Calculated properties

## monoclinic gadolinia
r²SCAN results
shear modulus: 61.7 GPa
Young's modulus: 162 GPa
Poisson ratio: 0.31
density: 8.32 g/cm³
hydrostatic bulk modulus: 142 GPa
universal anisotropy index: 0.92
measured: shear modulus 58 GPa (monoclinic, polycrystal, 293 K, zero porosity, read from graph), Young's modulus 150 GPa (monoclinic, polycrystal, 293 K, zero porosity, read from graph), density 8.298 g/cm³ (monoclinic), bulk modulus 147 GPa (powder, pressure-volume equation of state); Gd2O3 (cubic, Ia-3): Poisson's ratio 0.276 (293 K)

## monoclinic Y2Ru2CP2 (C2/m, No. 12)
r²SCAN results
shear modulus: 66.6 GPa
Young's modulus: 172 GPa
Poisson ratio: 0.29
density: 6.54 g/cm³
hydrostatic bulk modulus: 134 GPa
universal anisotropy index: 0.68

## ScCoB4 (Pbam)
r²SCAN results
shear modulus: 185 GPa
Young's modulus: 441 GPa
Poisson ratio: 0.19
density: 4.76 g/cm³
hydrostatic bulk modulus: 233 GPa
universal anisotropy index: 0.20

## tetragonal CaNiRhGa2 (I-4m2, No. 119)
r²SCAN results
shear modulus: 41.5 GPa
Young's modulus: 109 GPa
Poisson ratio: 0.31
density: 6.55 g/cm³
hydrostatic bulk modulus: 94.4 GPa
universal anisotropy index: 0.33

## GeP4 (P21/c)
r²SCAN results
shear modulus: 21.0 GPa
Young's modulus: 54.2 GPa
Poisson ratio: 0.29
density: 3.30 g/cm³
hydrostatic bulk modulus: 39.6 GPa
universal anisotropy index: 2.2

## tetragonal YAgS2 (P-421m, No. 113)
r²SCAN results
shear modulus: 32.6 GPa
Young's modulus: 84.8 GPa
Poisson ratio: 0.30
density: 4.94 g/cm³
hydrostatic bulk modulus: 70.6 GPa
universal anisotropy index: 0.22

## SrCuScTe3 (Cmcm)
r²SCAN+rVV10 results
shear modulus: 22.2 GPa
Young's modulus: 57.6 GPa
Poisson ratio: 0.29
density: 5.83 g/cm³
hydrostatic bulk modulus: 46.4 GPa
universal anisotropy index: 2.2

## tetragonal HfZr2Si2 (P4/mbm, No. 127)
r²SCAN results
shear modulus: 99.9 GPa
Young's modulus: 243 GPa
Poisson ratio: 0.21
density: 7.50 g/cm³
hydrostatic bulk modulus: 141 GPa
universal anisotropy index: 0.28

## FeP3O9 (Cc)
r²SCAN+U results
shear modulus: 49.1 GPa
Young's modulus: 115 GPa
Poisson ratio: 0.17
density: 3.05 g/cm³
hydrostatic bulk modulus: 56.3 GPa
universal anisotropy index: 0.27
measured: FeP3O9 (amorphous): density 2.8 g/cm³ (melt-quenched glass)

## tetragonal HoCoIn5 (P4/mmm, No. 123)
r²SCAN results
shear modulus: 40.7 GPa
Young's modulus: 104 GPa
Poisson ratio: 0.28
density: 8.69 g/cm³
hydrostatic bulk modulus: 78.3 GPa
universal anisotropy index: 0.07

## tetragonal ordered CuTe0.5S0.5 (P-4m2, No. 115)
r²SCAN results
shear modulus: 19.3 GPa
Young's modulus: 53.5 GPa
Poisson ratio: 0.38
density: 5.77 g/cm³
hydrostatic bulk modulus: 76.2 GPa
universal anisotropy index: 0.89

## rhombohedral Pd2PtAu2 (R-3m, No. 166)
r²SCAN results
shear modulus: 43.0 GPa
Young's modulus: 120 GPa
Poisson ratio: 0.39
density: 16.6 g/cm³
hydrostatic bulk modulus: 183 GPa
universal anisotropy index: 0.88

## ZnP2N4 (R-3)
r²SCAN results
shear modulus: 108 GPa
Young's modulus: 280 GPa
Poisson ratio: 0.29
density: 4.12 g/cm³
hydrostatic bulk modulus: 226 GPa
universal anisotropy index: 0.35

## La4GeP2Se (P2/m)
r²SCAN+rVV10 results
shear modulus: 42.0 GPa
Young's modulus: 105 GPa
Poisson ratio: 0.25
density: 5.61 g/cm³
hydrostatic bulk modulus: 71.5 GPa
universal anisotropy index: 1.0

## orthorhombic BaPd2Zn3 (Cmcm, No. 63)
r²SCAN results
shear modulus: 24.1 GPa
Young's modulus: 65.5 GPa
Poisson ratio: 0.36
density: 7.59 g/cm³
hydrostatic bulk modulus: 74.6 GPa
universal anisotropy index: 0.73

## BaIr2As2 (I4/mmm)
r²SCAN results
shear modulus: 46.6 GPa
Young's modulus: 120 GPa
Poisson ratio: 0.29
density: 10.4 g/cm³
hydrostatic bulk modulus: 90.6 GPa
universal anisotropy index: 1.2

## Cu6TiMoSe8 (P-42m)
r²SCAN results
shear modulus: 23.9 GPa
Young's modulus: 59.4 GPa
Poisson ratio: 0.24
density: 5.48 g/cm³
hydrostatic bulk modulus: 38.7 GPa
universal anisotropy index: 0.23

## orthorhombic La4CO3 (Cmmm, No. 65)
r²SCAN results
shear modulus: 64.5 GPa
Young's modulus: 165 GPa
Poisson ratio: 0.28
density: 7.07 g/cm³
hydrostatic bulk modulus: 123 GPa
universal anisotropy index: 0.19

## orthorhombic C2H6O2S (Cmcm, No. 63)
r²SCAN+rVV10 results
shear modulus: 9.3 GPa
Young's modulus: 22.9 GPa
Poisson ratio: 0.23
density: 1.59 g/cm³
hydrostatic bulk modulus: 13.8 GPa
universal anisotropy index: 0.36

## Ca4Au3Al (Pmm2)
r²SCAN results
shear modulus: 18.2 GPa
Young's modulus: 48.4 GPa
Poisson ratio: 0.33
density: 6.24 g/cm³
hydrostatic bulk modulus: 45.5 GPa
universal anisotropy index: 0.69

## rhombohedral RbTmS2 (R-3m, No. 166)
r²SCAN+rVV10 results
shear modulus: 32.4 GPa
Young's modulus: 80.3 GPa
Poisson ratio: 0.24
density: 5.08 g/cm³
hydrostatic bulk modulus: 51.4 GPa
universal anisotropy index: 0.59

## Y5P4Te (Immm)
r²SCAN results
shear modulus: 58.9 GPa
Young's modulus: 144 GPa
Poisson ratio: 0.22
density: 4.79 g/cm³
hydrostatic bulk modulus: 84.9 GPa
universal anisotropy index: 0.49

## tetragonal YFeRuGe2 (I-4m2, No. 119)
r²SCAN results
shear modulus: 58.9 GPa
Young's modulus: 154 GPa
Poisson ratio: 0.31
density: 7.62 g/cm³
hydrostatic bulk modulus: 134 GPa
universal anisotropy index: 0.10

## Zr2InN (P63/mmc)
r²SCAN results
shear modulus: 86.2 GPa
Young's modulus: 215 GPa
Poisson ratio: 0.25
density: 7.40 g/cm³
hydrostatic bulk modulus: 143 GPa
universal anisotropy index: 0.07
measured: density 7.53 g/cm³ (theoretical density from lattice parameters)

## monoclinic K2Sr3Br8 (C2/m, No. 12)
r²SCAN+rVV10 results
shear modulus: 4.3 GPa
Young's modulus: 11.9 GPa
Poisson ratio: 0.36
density: 3.16 g/cm³
hydrostatic bulk modulus: 14.6 GPa
universal anisotropy index: 0.85

## post-perovskite calcium iridate
r²SCAN results
shear modulus: 82.3 GPa
Young's modulus: 214 GPa
Poisson ratio: 0.30
density: 8.24 g/cm³
hydrostatic bulk modulus: 177 GPa
universal anisotropy index: 0.75
measured: bulk modulus 180.2 GPa (powder, in situ x-ray diffraction under pressure)

## orthorhombic HfMoSi (Pnma, No. 62)
r²SCAN results
shear modulus: 113 GPa
Young's modulus: 286 GPa
Poisson ratio: 0.26
density: 10.2 g/cm³
hydrostatic bulk modulus: 197 GPa
universal anisotropy index: 0.47

## monoclinic Cs3NpO4(OH)2·3H2O (C2/c, No. 15)
r²SCAN results
shear modulus: 11.3 GPa
Young's modulus: 29.6 GPa
Poisson ratio: 0.31
density: 4.50 g/cm³
hydrostatic bulk modulus: 24.8 GPa
universal anisotropy index: 0.56

## Ti2NbZn3 (P4/mmm)
r²SCAN results
shear modulus: 71.9 GPa
Young's modulus: 182 GPa
Poisson ratio: 0.26
density: 6.86 g/cm³
hydrostatic bulk modulus: 129 GPa
universal anisotropy index: 1.2

## C14H8N2S2 (P21/c)
r²SCAN+rVV10 results
shear modulus: 6.4 GPa
Young's modulus: 16.5 GPa
Poisson ratio: 0.30
density: 1.61 g/cm³
hydrostatic bulk modulus: 13.1 GPa
universal anisotropy index: 3.9

## monoclinic vanadium(IV) carbonate (P21/c, No. 14)
r²SCAN+U results
shear modulus: 30.9 GPa
Young's modulus: 70.0 GPa
Poisson ratio: 0.13
density: 2.89 g/cm³
hydrostatic bulk modulus: 16.2 GPa
universal anisotropy index: 11

## monoclinic lanthanum fluoride molybdate (C2/m, No. 12)
r²SCAN results
shear modulus: 16.4 GPa
Young's modulus: 45.3 GPa
Poisson ratio: 0.38
density: 4.05 g/cm³
hydrostatic bulk modulus: 62.4 GPa
universal anisotropy index: 5.2